Computed values

Formula & Symmetry & System & expt. & Functional & Result \\
\hline
zinc blende SnGe & - & -1.6% biaxial strain in the (001) plane & - & DFT (PBEsol) & volume 28.0 Å³/atom \\
tetragonal TiWN & P4/nmm & - & - & DFT (PBEsol) & density of states within about 0.2 eV of the Fermi energy 0.801 states/eV per atom; Hill shear modulus 110.3 GPa; Young's modulus E in the Hill approximation 289.4 GPa; elastic tensor component C$_{11}$ 450.8 GPa; elastic tensor component C$_{12}$ 228.5 GPa; elastic tensor component C$_{13}$ 163.2 GPa \\
hcp Pb & - & - & Pb (Fm-3m): shear modulus = 5.5 GPa (typical value), Young's modulus = 16 GPa & DFT (PBEsol) & density of states within about 0.2 eV of the Fermi energy 0.545 states/eV per atom; mean Fermi velocity ⟨v$_{F}$⟩ 10.49 10⁵ m/s; Hill shear modulus 11.30 GPa; Young's modulus E in the Hill approximation 31.38 GPa; elastic tensor component C$_{11}$ 71.26 GPa; elastic tensor component C$_{12}$ 43.37 GPa \\
rhombohedral Ta$_{2}$AlB$_{6}$ & R$\bar{3}$m & - & - & DFT (PBEsol) & bulk elastic modulus 270 GPa \\
zinc-blende BP & F-43m & at 12 GPa & - & DFT (PBEsol) & directionally averaged hole effective mass (harmonic mean) 0.277 mₑ \\
θ-TaN & - & at 12 GPa & TaN (ε, hexagonal B35) at ambient pressure: band gap = 0 eV (a metal, no gap) & MS2 & calculated energy gap 0.00 eV \\
rock salt CsH & - & - & volume = 32.40 Å³/atom (diffraction) & rSCAN & volume 32.2 Å³/atom \\
CdTe & - & +2.4% uniaxial strain along [110] & unstrained CdTe (F-43m): density = 5.86 g/cm³ (300 K) & DFT (PBEsol) & ρ 5.785 g/cm³; average nearest-neighbour interatomic distance 2.813 Å; minimum first-shell distance around Cd 2.813 Å; distance from cadmium to the furthest atom in its first coordination sphere 2.824 Å; average lateral strain -0.832 % \\